Calculated properties

rhombohedral N4 Th3 (space group R-3m, rhombohedral) by DFT (r2SCAN) => V/N 17.0 Å3/atom; vs measured: volume 16.96 Å³/atom (diffraction)
24R-SiC (space group R3m) by DFT (r2SCAN) => V/N 10.3 Å3/atom; vs measured: volume 10.37 Å³/atom (24-layer polytype, diffraction)
L21 Co2MnGe by DFT (r2SCAN) => V/N 11.5 Å3/atom
monoclinic Hg1 Mg2 Te3 (space group Cc, monoclinic) by hybrid DFT (HSE06) => V/N 34.3 Å3/atom
monoclinic C2 F6 Te2 (space group P21/c, monoclinic) by r2SCAN+D4 => V/N 18.7 Å3/atom; vs measured: volume 19.47 Å³/atom (diffraction)
PbMg2Cl6 (space group P-31m) by DFT (r2SCAN) => V/N 26.9 Å3/atom
triclinic Al3 Fe1 Na4 O8 (space group P1, triclinic) by DFT (r2SCAN) => V/N 12.6 Å3/atom
C14 TiZn2 (space group P63/mmc) by DFT (r2SCAN) => V/N 14.8 Å3/atom; vs measured: volume 15.19 Å³/atom (diffraction)